HfSSe (space group P3m1), +1% (0001) biaxial strain by HSE12s → calculated band gap 1.20 eV
InGaAlSb3 (space group Cm) by DFT-LDA → calculated band gap 0.33 eV
L12 ZrRh3 (space group Pm-3m), +3.6% biaxial strain in the (111) plane, other dimensions held by LDA (VWN) → calculated band gap 0.00 eV
antiperovskite Ca3SnO (space group Pm-3m) by PBEsol+SOC → calculated band gap 0.00 eV
TiPdAu2 (space group Pmmn) by SCAN → calculated band gap 0.00 eV
TiRhAs (space group F-43m), +1% [111] uniaxial strain by hybrid DFT (HSE06) → calculated band gap 1.62 eV
AgTeO (space group P1), -3% biaxial strain parallel to (001), zero out-of-plane strain by DFT (r2SCAN) → calculated band gap 1.01 eV
SrAuSb (space group P-6m2), +0.8% [11-20] uniaxial strain by PBEsol+D3(BJ) → calculated band gap 0.00 eV
AgGaO2 (space group C2/m) by evGW0@r2SCAN → calculated band gap 2.20 eV [lab value: AgGaO2 (3-layer polytype, R-3m): band gap 2.5 eV (powder, diffuse reflectance)]
Al3BP4 (space group Cm) by hybrid DFT (HSE06) → calculated band gap 1.60 eV
Al2Ga2P2AsSb (space group Pmm2) by HISS → calculated band gap 1.47 eV
LaScGe2O7 (space group C2) by evGW0@r2SCAN → calculated band gap 6.61 eV
stannite Cu2HgGeS4, +0.5% (110) biaxial strain by DFT-LDA → calculated band gap 0.00 eV [lab value: unstrained Cu2HgGeS4 (high-temperature orthorhombic, Pmn21): band gap 1.6 eV]
FrK3Br4 (space group Cmmm) by B1WC → calculated band gap 5.27 eV
AgCuGa2O4 (space group P-6m2), -3.6% biaxial strain parallel to (0001), zero out-of-plane strain by GLLB-SC → calculated band gap 1.63 eV
LaAsO4 (space group I41/amd), in the unit cell of InAsO4 by DFT (r2SCAN) → calculated band gap 5.86 eV
3R-AgAlO2 by DFT-LDA → calculated band gap 1.61 eV [lab value: optical gap 3.6 eV (powder, diffuse reflectance)]
RbLiGeF6 (space group P312) by hybrid DFT (HSE06) → calculated band gap 8.71 eV
CsAuCdSe2 (space group Cmme) by DD-r2SCANH → calculated band gap 3.35 eV
HfZrGe2O8 (space group Cm), P = 5 GPa by DFT (PBEsol) → calculated band gap 3.82 eV
GeBiF5 (space group C2/c) by sX-LDA → calculated band gap 3.85 eV
ZnGa2O4 spinel by hybrid DFT (HSE06) → calculated band gap 4.38 eV
Cd3HgBe2Te6 (space group P3m1) by GW (G0W0@r2SCAN) → calculated band gap 1.37 eV
Au3Pd2In (space group P-6m2) by DFT (PBEsol) → calculated band gap 0.00 eV